formula, symmetry, system, theory, remark, result, observed
Ba2Eu3Si7, P-62m, -, PBE+U, -, lattice constant a 9.341 Å; lattice constant c 4.116 Å, -
alpha-germanium telluride, R3m, +2.4% uniaxial strain along [0001], DFT (PBEsol), -, lowest optical phonon at the zone centre (negative if imaginary) 93.53 cm⁻¹, -
Sr2N, R-3m, +0.8% uniaxial strain along [0001], PW91, -, volume 30 Å³/atom, -
rutile niobium dioxide, P42/mnm, at 6 GPa, AM05, -, volume 11 Å³/atom, NbO2 (I41/a) at ambient pressure: volume 11.71 Å³/atom (diffraction)
Y2Sc3InN6, Cm, -, SevenNet-0 (machine-learned potential), -, formation energy -1.5 eV/atom, -
CuGeO2, P4/nmm, -, DFT-LDA, -, density of states within about 0.2 eV of the Fermi level 0.270 states/eV per atom, -
CdSn2CuO4, P4mm, at 3 GPa, optB88-vdW, doubtful, density of states within about 0.2 eV of the Fermi level 0.221 states/eV per atom, -
YPtCu4, F-43m, -, DFT-LDA, -, density of states within about 0.2 eV of the Fermi level 0.589 states/eV per atom, -
Pt2Ni6GeSi7, Pm, -, SevenNet-0 (machine-learned potential), -, formation energy -0.5 eV/atom, -
MgCdGeSiO6, R3, -, r2SCAN meta-GGA, -, mean electron effective mass 0.32 m_e, -
ordered Ge1.5Si1.5N4, R3, "+1% biaxial strain in the (0001) plane, other dimensions held", DFT (PBE), doubtful, hole mass (harmonic mean over directions) 1.447 m_e; energy relative to the unstrained cell 3.482 meV/atom, -
Sc4HfZrO10, Amm2, -, MACE-MPA-0+D3(BJ) (machine-learned potential), -, formation energy -3.7 eV/atom, -
ZnSiO3 (zinc metasilicate), C2/m, -, DFT (PBE), -, elastic Debye temperature 553.7 K, -
HfZr2TiO8, I-42m, -, r2SCAN meta-GGA, -, lattice constant a 5.031 Å; lattice constant c 10.40 Å; density 6.769 g/cm³; mean distance to the nearest neighbour 1.983 Å; shortest distance from Ti to its first shell of neighbours 1.856 Å; longest distance from Ti to its first shell of neighbours 1.856 Å, -
Ga2CCl2, P-3m1, -, r²SCAN+rVV10, -, lowest optical phonon at the zone centre (negative if imaginary) 69.37 cm⁻¹, -
Cs2Tl2I3Cl3, R3m, +0.5% biaxial strain in the (0001) plane, DFT-LDA, doubtful, mean electron effective mass 0.24 m_e, -